{"compound": "Cu2TeSe", "space_group": "P-6m2", "system": "-2% biaxial strain in the (0001) plane", "method": "MACE-MPA-0 (machine-learned potential)", "remark": "doubtful: it relaxed to a cell whose proportions differ from the given one's by over 8%", "mean atomic volume [Å^3/atom]": 19.0}
{"compound": "Mg6S4SeTe", "space_group": "P3m1", "method": "PET-OMat-S (machine-learned potential)", "mean atomic volume [Å^3/atom]": 25.4}
{"compound": "HfTiO4", "space_group": "I4_1md", "system": "biaxial ε_∥ = +1.5%, (001) plane", "method": "PBEsol", "mean atomic volume [Å^3/atom]": 11.7}
{"compound": "Al4TeSeS2", "space_group": "P3m1", "method": "PET-OMat-S+D3(BJ) (machine-learned potential)", "mean atomic volume [Å^3/atom]": 24.1}
{"compound": "c-BN", "system": "under an applied pressure of 3 GPa", "method": "PBEsol", "mean atomic volume [Å^3/atom]": 5.8, "measured": "BN (F-43m) at ambient pressure: volume 5.91 Å³/atom (diffraction)"}
{"compound": "MnCo", "space_group": "Amm2", "method": "PET-OMat-S (machine-learned potential)", "mean atomic volume [Å^3/atom]": 10.4}
{"compound": "Nb2CN", "space_group": "R-3m", "system": "-2.25% biaxial strain in the (0001) plane", "method": "SevenNet-l3i5 (machine-learned potential)", "mean atomic volume [Å^3/atom]": 11.0}
{"compound": "AlCu", "space_group": "R-3m", "method": "EAM (force field)", "mean atomic volume [Å^3/atom]": 13.0, "measured": "AlCu (C2/m): volume 14.03 Å³/atom (diffraction)"}